Calculated properties

According to PBEsol, BaCaY4O8 (F-43m) has a volume of 16.4 Å3/atom.
At the SevenNet-0 (machine-learned potential) level, VAu4 (Fmmm) shows a volume of 17.5 Å3/atom.
According to OFR2, MgAl2O4 (Cmcm) (+2.25% uniaxial strain along [100]) has a volume of 8.7 Å3/atom. As measured, unstrained MgAl2O4 (Fd-3m) has a volume of 9.42 Å³/atom (diffraction).
According to r2SCAN, orthorhombic BiZnSrNa (Imm2, orthorhombic) has a volume of 29.7 Å3/atom.
At the PET-OMAD-S (machine-learned potential) level, zinc-blende MgTe (+2% strain applied along the [110] axis) shows a volume of 33.5 Å3/atom. In the lab, unstrained MgTe (P63mc) shows a volume of 33.00 Å³/atom (diffraction).
According to PBEsol, orthorhombic ZnGaInO4 (Imma, orthorhombic) has a volume of 11.5 Å3/atom.
According to PBEsol, rhombohedral Al5Ga2As2Sb5 (R3m, rhombohedral) (+1.2% strain applied along the [0001] axis) has a volume of 27.3 Å3/atom.
According to MACE-MPA-0 (machine-learned potential), trigonal BiCdBaH (P3m1, trigonal) has a volume of 27.6 Å3/atom.
According to r2SCAN+D3(BJ), orthorhombic SnBaF6 (Cmme, orthorhombic) has a volume of 14.5 Å3/atom.
At the PBEsol+D3(BJ) level, monoclinic AuKCsP (P21/m, monoclinic) shows a volume of 28.1 Å3/atom.
According to r2SCAN, Zr2Cu4ZnAl (P-3m1) has a volume of 15.2 Å3/atom.
At the SOGGA level, cubic LaRa2PO6 (Fm-3m, cubic) shows a volume of 14.0 Å3/atom.
At the MACE-MPA-0 (machine-learned potential) level, NiPdAu2Sb8 (I4/mmm) shows a volume of 25.3 Å3/atom.
At the GFN1-xTB (tight binding) level, SiSn (Imm2) (-1.5% uniaxial strain along [001]) shows a volume of 28.6 Å3/atom.
At the r2SCANh level, trigonal GaPbTlBr6 (P3, trigonal) shows a volume of 32.5 Å3/atom.
According to PET-OMat-S (machine-learned potential), monoclinic Al3NiCo2 (C2/m, monoclinic) ((001) biaxial strain, ε = -4.5%) has a volume of 11.7 Å3/atom.
At the PBEsol level, tetragonal Au3Ti (I4/mmm, tetragonal) shows a volume of 16.6 Å3/atom.
At the PET-OMAD-S (machine-learned potential) level, orthorhombic Al2GaB2N5 (Imm2, orthorhombic) (at a pressure of 4 GPa) shows a volume of 8.5 Å3/atom.
At the r2SCAN level, orthorhombic InP (Cmc21, orthorhombic) shows a volume of 25.8 Å3/atom. When InP (F-43m) is measured, the volume is 25.41 Å³/atom (diffraction).
At the PBEsol level, rhombohedral Zr3N2 (R-3m, rhombohedral) shows a volume of 14.2 Å3/atom.
According to TM, rutile HfO2 ((001) biaxial strain, ε = -1%) has a volume of 12.3 Å3/atom. In experiments on unstrained HfO2 (P21/c), the volume is 11.53 Å³/atom (diffraction).
According to PET-OMat-S (machine-learned potential), NaLiHg2I6 (Cm) has a volume of 40.4 Å3/atom.
According to PBEsol, TaAlSi (P3212) has a volume of 15.3 Å3/atom.
According to r2SCAN+D3(BJ)-ATM, trigonal Ga2ZnGeO6 (P-3m1, trigonal) has a volume of 11.0 Å3/atom.